Calculated properties

crystal & space group & case & theory & remark & result & experiment \\
\hline
Ba2PbSrO4 & Cmmm & - & MS0 & - & electron effective mass m* 0.58 m_e & - \\
B$_2$NAs & P$\bar{4}$m2, #115 & -0.8% uniaxial strain along [001] & HSE06 hybrid DFT & - & computed bandgap 0.66 eV & - \\
Ca$_2$ScTaO$_6$ & I4/m, #87 & - & BEEF-vdW & - & V/N 12.8 A^3/atom & - \\
AgMn2TlTe4 & I-42m & - & MS0 & doubtful & electron effective mass m* 0.18 m_e & - \\
Y$_3$Fe$_2$Cd & P4/mmm, #123 & - & HSE06 hybrid DFT & - & computed bandgap 0.00 eV & - \\
Mg$_3$ZnSn$_2$O$_8$ & R$\bar{3}$m, #166 & - & SevenNet-l3i5 (machine-learned potential) & without LO-TO splitting & maximum zone-center phonon frequency (no LO-TO splitting) 666 cm⁻¹ & - \\
Ta$_2$VB$_4$ & Immm, #71 & - & PET-OMAD-S (machine-learned potential) & - & V/N 9.7 A^3/atom & - \\
CaMnSn & P4/nmm, #129 & - & PET-OMat-S (machine-learned potential) & - & V/N 25.4 A^3/atom & volume 25.13 Å³/atom (diffraction) \\
ordered Si$_{0.5}$Ge$_{0.5}$ & Imm2, #44 & - & HSE06 hybrid DFT & - & computed direct band gap 0.885 eV & - \\
Li4SnSiS6 & Cm & - & HSE06 hybrid DFT & - & V/N 20.9 A^3/atom & - \\
NiPt2Au9 & C2/m & +1.5% biaxial strain in the (001) plane & r2SCAN meta-GGA & without LO-TO splitting & maximum zone-center phonon frequency (no LO-TO splitting) 182 cm⁻¹ & - \\
InGaAlBN$_4$ & I$\bar{4}$, #82 & - & SOGGA & - & mean high-frequency relative permittivity 6.181; zero-frequency electronic refractive index (directional average) 2.486; signed birefringence (n$_ε$ − n$_ω$) 0.030 & - \\
tetragonal yttrium dicarbide & - & +1% uniaxial strain along [110] & HSE06 hybrid DFT & - & minimum optical phonon frequency ω$_{min}$ at the Γ point (imaginary modes negative) 313.3 cm⁻¹ & - \\
Ga$_2$Te$_2$Se & Cm, #8 & - & rVV10 & - & formation energy per atom -0.26 eV/atom & - \\
CaZr$_2$TeO$_8$ & Cmmm, #65 & -1.5% biaxial strain in the (001) plane & SevenNet-l3i5+D3(BJ) (machine-learned potential) & without LO-TO splitting & maximum zone-center phonon frequency (no LO-TO splitting) 807 cm⁻¹ & - \\
HfZr$_2$Ru$_3$Fe$_3$Si$_3$ & Imm2, #44 & - & MACE-MPA-0 (machine-learned potential) & - & transverse wave speed c$_T$ in a polycrystalline solid 3.081 km/s; θ$_D$ from elastic constants 424.8 K & - \\
Zr$_2$PdAl$_3$ & R$\bar{3}$m, #166 & - & PBEsol+DMFT & - & largest long-lived d-shell local moment in the paramagnetic state 0.005 μB; max. instantaneous d moment 0.764 μB; QP mass enhancement 1.002 & - \\
CsNdO$_2$ & R$\bar{3}$m, #166 & - & HSE06 hybrid DFT & - & computed bandgap 3.23 eV & - \\
BaAg$_2$GeSSe$_3$ & P1, #1 & - & evGW0@r²SCAN & - & computed direct band gap 1.668 eV & - \\
BeZn$_3$Te$_4$ & R3m, #160 & +4.5% shear strain between [1-100] and [0001] & DFT (PBEsol) & - & elastic strain energy 4.062 meV per atom; shear stress σ$_s$ 1.106 GPa & - \\
Sn$_2$ZrS$_3$Se$_3$ & P3m1, #156 & at 2 GPa & r²SCAN+D3(BJ) & - & lattice constant a 3.707 Å; c 17.45 Å; density 5.290 g/cm³; average nearest-neighbor distance 2.615 Å & - \\
PtPdIn & C2/m, #12 & - & r2SCAN meta-GGA & without LO-TO splitting & maximum zone-center phonon frequency (no LO-TO splitting) 185 cm⁻¹ & - \\
Mg$_2$Cd$_2$Zn$_2$Te$_5$Se & C2, #5 & - & DFT (PBEsol) & doubtful & total (electronic + ionic) dielectric constant 10.4 & - \\
CdSn3Se4 & P4/mmm & +4.5% shear strain between [100] and [001] & DFT (PBEsol) & without LO-TO splitting & maximum zone-center phonon frequency (no LO-TO splitting) 147 cm⁻¹ & - \\
Mg$_3$Pd$_2$Ag$_3$ & P$\bar{6}$2m, #189 & - & OFR2 & - & N(E) within ~0.2 eV of E$_F$ 0.338 states/eV per atom & - \\
AlInWO₆ & P312, No. 149 & +1% biaxial strain in the (10-10) plane & PBE0 & - & computed direct band gap 4.629 eV & - \\
Ba$_2$SnNbO$_6$ & Fm$\bar{3}$m, #225 & - & HSE06 hybrid DFT & - & computed bandgap 0.00 eV & - \\
CaBiO$_2$Cl & Cmcm, #63 & - & DFT-LDA & - & V/N 17.4 A^3/atom & - \\
BeZnSeTe & R3m, #160 & - & DFT (PBEsol) & - & minimum optical phonon frequency ω$_{min}$ at the Γ point (imaginary modes negative) 60.66 cm⁻¹ & - \\
Li2SrO2 & P-3m1 & - & PBEsol+D3(BJ) & - & computed bandgap 4.14 eV & - \\
K$_2$HgBrCl$_3$ & Cm, #8 & - & DFT (PBEsol) & - & formation energy per atom -1.40 eV/atom & - \\
GePtS$_3$Se & C2/m, #12 & - & BLYP & - & computed direct band gap 0.937 eV & - \\